compound	symmetry	case	measured	method	remark	atomic volume [A^3/atom]
CuAuAl2O4	P-6m2, #187	1 + 1 superlattice	-	GGA-PBEsol	-	10.5
CsInH4	F-43m, #216	-	-	HSE	-	23.7
WAl	Fd-3m, #227	-	-	GGA-PBEsol	-	14.9
ordered In0.5Ga1.5AsBi	Amm2, #38	-	-	r²SCAN	-	28.7
LaScPt2Ge2	P-3m1	-	-	MS-B86bl	-	19.7
GeSc2Se4	R3m	-	-	r2SCAN+rVV10	-	24.5
c-boron phosphide	-	-3.6% biaxial strain in the (111) plane	unstrained BP (F-43m): volume = 11.77 Å³/atom (diffraction)	PET-MAD-S 1.6 (machine-learned potential)	-	11.0
In2Al5As4P3	R3m, #160	+1% biaxial strain in the (0001) plane	-	PET-OMAD-S (machine-learned potential)	-	23.5
Zr2AlN	R-3m, #166	-	-	GGA-PBEsol	-	16.1
MoSiC2	P63mc	-	-	SevenNet-l3i5 (machine-learned potential)	-	11.5
GaAs (gallium(III) arsenide)	Cmc21, #36	-	GaAs (F-43m): volume = 22.59 Å³/atom (diffraction)	HSE	-	22.9
SrAgGaGe2	I-4m2, #119	-	-	GGA-PBEsol	-	21.1
SeAs2O6F2	P-3, #147	-	-	r2SCAN+D3(BJ)	-	14.0
MgAg2SnSe4	I-42m, #121	+0.5% biaxial strain in the (100) plane	-	HSE	-	27.7
Rb2H2SSe	Pm	-	-	GGA-PBEsol	-	26.9
Y3Li2Ag	P4/mmm	-	-	WC	-	24.2
ScAgZn2	Fm-3m, #225	-	-	rSCAN	-	16.4
Ni3PtN	Pm-3m, #221	-	-	HSE	-	10.6
ordered Ge0.5Si0.5O2	C2221, #20	-	-	GGA-PBEsol	-	14.6
Ag2ZnPbO4	I-4, #82	-	-	GAM	doubtful: it relaxed to a cell whose proportions differ from the given one's by over 8%	17.1
CsCu2F3	Immm, #71	-	-	r²SCAN	-	16.8
MgHfN2	R-3m, #166	-	-	SCAN0	-	10.9
MgV2Te4	C2/m, #12	-	-	HSE	-	25.6
Li2CdSiSeSTe2	Cm, #8	-	-	SevenNet-0+D3(BJ) (machine-learned potential)	-	24.8